YAB (YAl3(BO3)4) (R32) was studied in SCAN, Reuss's bound, as under hydrostatic pressure, where its compression modulus equals 199 GPa. BaAl4Se7 (Pc) was studied in r2SCAN-L, where its heat of formation equals -1.2 eV atom⁻¹. lithium azide (LiN3) (C2/m) was studied in optB88-vdW, where its heat of formation equals -0.2 eV atom⁻¹. When it is measured, the formation enthalpy is 10.8 kJ/mol, or 0.028 eV/atom (298 K). Within optB86b-vdW, rhombohedral elemental sulfur (R-3) is found to have an atomic volume of 23 Å³/atom. In experiments on S (R-3), the volume is 24.10 Å³/atom (diffraction). Within PBE+D3, CuCd(SeO3)2 (P2_1/c) is found to have a unit cell dimension a of 7.577 Å, a unit-cell parameter b of 10.517 Å, a cell length c of 7.237 Å and a lattice angle β of 93.96 degrees. Within revTPSS, C16 Zr2Ni (I4/mcm) is found to have a spin magnetic moment μ_S on the nickel atom of 0.00 μB. Within r2SCAN0, YNiC2 (Amm2) is found to have a heat of formation of -0.4 eV atom⁻¹. defect chalcopyrite zinc indium telluride (using the r2SCAN-rVV10 relaxed structure) was studied in HSE06 with spin-orbit coupling, where its theoretical electronic band gap equals 1.4 eV. In experiments on it, the band gap is 1.4 eV (indirect, photoconductivity). zincblende indium monoantimonide was studied in r2SCAN0, where its heat of formation equals -0.3 eV atom⁻¹. In the lab, InSb (F-43m) shows a formation enthalpy of -7.44 kcal/mol, or -0.161 eV/atom (298 K). Within optB86b-vdW, thulium nickel borocarbide (TmNi2B2C) (I4/mmm) is found to have an atomic volume of 11 Å³/atom. Within r2SCAN, LiGaS2 (Pna21) is found to have a theoretical direct band gap of 3.66 eV. In experiments on it, the band gap is 4.15 eV (orthorhombic Pna21, single crystal, optical absorption). dinickel silicide (Ni2Si) (Pnma) was studied in MS2, where its shear modulus of a randomly oriented polycrystal equals 67.4 GPa, its isotropic Young's modulus equals 183 GPa, its ν_iso equals 0.360, its C11 equals 260 GPa, its C12 equals 168 GPa and its C13 equals 159 GPa. As measured, Ni2Si (Pnma) has a Young's modulus of 160.88 GPa. Within AM05, FeSi-type osmium monosilicide (P2_13) is found to have a unit cell dimension a of 4.727 Å. As measured, it has a = 4.729 Å (cubic FeSi type, 300 K). monoclinic copper monoxide (C2/c) was studied in optB86b-vdW, where its spin magnetic moment μ_S on the copper atom equals 0.00 μB. In the lab, it shows an ordered moment of 0.65 μB (for Cu). anosovite-type tritantalum pentanitride was studied in r2SCAN+rVV10, where its atomic volume equals 13 Å³/atom. In the lab, Ta3N5 (Cmcm) shows a volume of 12.73 Å³/atom (diffraction). CePt (Cmcm) was studied in HSE06, corrected for spin-orbit coupling, where its heat of formation equals -1.3 eV atom⁻¹. In the lab, CePt (Cmcm) shows a formation enthalpy of -207.6 kJ/mol (298 K, high temperature calorimetry). rutile-type ruthenia was studied in PBE, where its unit cell dimension a equals 4.524 Å and its cell length c equals 3.120 Å. In the lab, RuO2 (P42/mnm) shows a = 4.492, c = 3.107 Å (rutile, Guinier X-ray diffraction). Within r2SCAN+D4, zinc-blende CdSe (F-43m) is found to have a heat of formation of -0.7 eV atom⁻¹. Measurements on CdSe (P63mc) find a formation enthalpy of -32.6 kcal/mol (300 K). Within rev-vdW-DF2, grossular garnet Ca3Al2Si3O12 is found to have a unit cell dimension a of 11.886 Å. Experiment gives Ca3Al2Si3O12 (Ia-3d) a = 11.851 Å (grossular, synthetic). chalcopyrite silver aluminium diselenide was studied in BLYP, where its heat of formation equals -0.8 eV atom⁻¹. C15 CaAl2 was studied in HSEsol, where its C33 equals 123 GPa, its C44 equals 44.1 GPa and its C66 equals 44.1 GPa. Within vdW-DF2, under hydrostatic pressure, terbium(III) phosphate (TbPO4) (I4_1/amd) is found to have a compression modulus of 130 GPa. Within revPBE, skutterudite LaRu4P12 is found to have a shear modulus of a randomly oriented polycrystal of 98.1 GPa, an isotropic Young's modulus of 244 GPa, a ν_iso of 0.242, a C11 of 282 GPa, a C12 of 95.2 GPa and a C13 of 95.2 GPa. Within optB86b-vdW, CoP (Pnma) is found to have an atomic volume of 11 Å³/atom. Measurements on CoP (Pnma) find a volume of 11.66 Å³/atom (diffraction).